According to DFT-r2SCAN, a neutral oxygen monovacancy (V(O)) (site 2 of 2) in trigonal LaCu2InO4 in P-3m1 (32-atom supercell) has a calculated widest gap in the density of states around E_F of 1.238 eV and a calculated E_gap (HOMO-LUMO) of 1.238 eV.
According to DFT-PBEsol, cadmium replacing magnesium (Cd(Mg)) in hexagonal Mg2Cu3Ge in P63/mmc (1 of 12 replaced) has a substitutional energy of 0.52 eV.
According to PET-OMat-S (machine-learned potential), cubic Ti6Ga2C in Fm-3m has an E_form of -0.48 eV atom⁻¹.
According to r²SCAN+rVV10, the monoclinic Mg2HfO4(100) surface in C2/m (film 5.3 angstroms in thickness) (remark: doubtful: it includes the strain energy of another functional's geometry) has a γ_surf of 0.96 J/m^2.
At the DFT-r2SCAN level, a neutral hafnium monovacancy (V(Hf)) in orthorhombic HfTi2C in Cmmm (36-atom supercell) shows an avg. 1NN radial relaxation around the defect (+ outward, − inward) of 0.022 Å and a largest host-atom relaxation distance of 0.047 Å.
At the DFT-PBEsol level, vanadium replacing titanium in rhombohedral Hf2NbTi2C5 in R-3m (1 of 8 replaced) shows a substitutional energy of 1.13 eV.
According to DFT-HSE06, zinc replacing silicon (Zn(Si)) in X1-Lu2SiO5 (1 of 4 replaced) has a calculated widest gap in the density of states around E_F of 4.127 eV, a calculated E_gap (HOMO-LUMO) of 0.722 eV, a total spin moment m_s of the cell of 2 Bohr magnetons and a largest single-site spin moment (m_max) of 0.612 Bohr magnetons. In experiments on undoped Lu2SiO5 (C2/c), the optical gap is 6.6 eV (8 K).
According to optB86b-vdW, the tetragonal BaCuAlSi2(100) surface in I-4m2 (film 8.7 angstroms in thickness) (remark: doubtful: it includes the strain energy of another functional's geometry) has a γ_surf of 0.99 J/m^2.